compound & symmetry & case & lab value & functional & remark & cell volume per atom [A^3/atom] \\
\hline
CsVCl₃ & P6₃/mmc & biaxially strained by +1.5% in the (0001) plane & unstrained CsVCl3 (P63/mmc): volume = 26.79 Å³/atom (diffraction) & PBEsol & doubtful: the run may have ended in a false, metastable or unconverged electronic or spin state & 26.2 \\
ordered Cd₀.₇₅Hg₀.₂₅S₀.₅Se₀.₅ & R3m & - & - & PET-OMat-S (machine-learned potential) & - & 28.2 \\
2H-NbS2 & P63/mmc & started as trigonal prismatic (2H) & - & r²SCAN+D3(BJ) & - & 19.6 \\
InGa7Te2Se6 & P3m1 & - & - & r²SCAN+D3(BJ) & - & 26.5 \\
Ti4InO3 & P63/mmc & - & - & r2SCAN & - & 12.0 \\
Sr₂Pd₃AuBi₄ & P4̄m2 & - & - & r2SCAN & - & 26.2 \\
CdGaSbS & R3m & biaxially strained by +1.5% in the (112̄0) plane & - & SevenNet-l3i5+D3(BJ) (machine-learned potential) & - & 27.2 \\
Ba2TiTaO6 & Fm-3m & at 4.5 GPa & - & r2SCAN & - & 13.0 \\
Mg₂Pb₃S₃Se₂ & Imm2 & biaxially strained by +2% in the (001) plane & - & PBEsol & - & 24.3 \\
Sc₅Pt₄Mg & P4/mmm & - & - & r2SCAN & - & 18.6 \\
InGa3Al3As7 & R3m & -2.25% biaxial strain in the (0001) plane & - & r2SCAN & - & 22.8 \\
ZnCd₅Se₃Te₃ & Pm & - & - & SevenNet-0 (machine-learned potential) & - & 31.9 \\
BaPbHgO₂Cl₂ & Cm & - & - & PBEsol & - & 22.8 \\
MgPd₄Au₄ & I4/mmm & - & - & EAM (force field) & - & 16.3 \\
SrCu₂TiS₄ & I222 & at p = 3 GPa & - & r2SCAN & - & 19.9 \\
Cd₃Hg₂ZnSe₆ & P3m1 & - & - & PBEsol & - & 27.4 \\
AlIn₅As₆ & P31m & - & - & PET-MAD-S 1.6 (machine-learned potential) & - & 27.4 \\
PtPd₂NiGe₄ & Pm & - & - & r2SCAN & - & 15.6 \\
Sc₅Co₄Pb & P4/mmm & - & - & LDA & - & 15.8 \\
Sr2HfIrO6 & C2/m & - & - & r2SCAN & - & 12.9 \\
HfScRu & Pmmm & - & - & PBEsol & - & 18.1 \\
CuSnBi & Fddd & - & - & PET-OMat-S (machine-learned potential) & - & 23.3 \\
ordered Ba₀.₅Sr₀.₅TiO₃ & P4/mmm & - & - & r2SCAN & - & 12.4 \\
Ta₄SiC₂P & P6̄m2 & - & - & PBEsol & - & 13.4 \\
In2Ga3AlAs6 & P1 & C2 order with 43% unlike pairs & - & r2SCAN & - & 24.5 \\
chalcopyrite CdSnAs₂ & - & biaxially strained by +1.5% in the (001) plane & - & AM05 & - & 29.0 \\
AgHF₂ & P6₃/mmc & - & - & HSE06 & - & 14.7 \\
V₅CuFe₄ & P4/mmm & - & - & PBEsol & - & 11.6 \\
Nb11W & Immm & at 10 GPa & - & HSE06 & - & 16.8 \\
La4Ge2SSe & Cmmm & - & - & r2SCAN & - & 29.0 \\
C14H10N4O4 & P-1 & -1.6% uniaxial strain along [100] & unstrained C14H10N4O4 (P-1): volume = 10.53 Å³/atom (298 K, diffraction) & r²SCAN+D3(BJ) & - & 10.0 \\
rock-salt GeTe & - & - & volume = 27.16 Å³/atom (diffraction) & PET-OMat-S (machine-learned potential) & - & 27.0 \\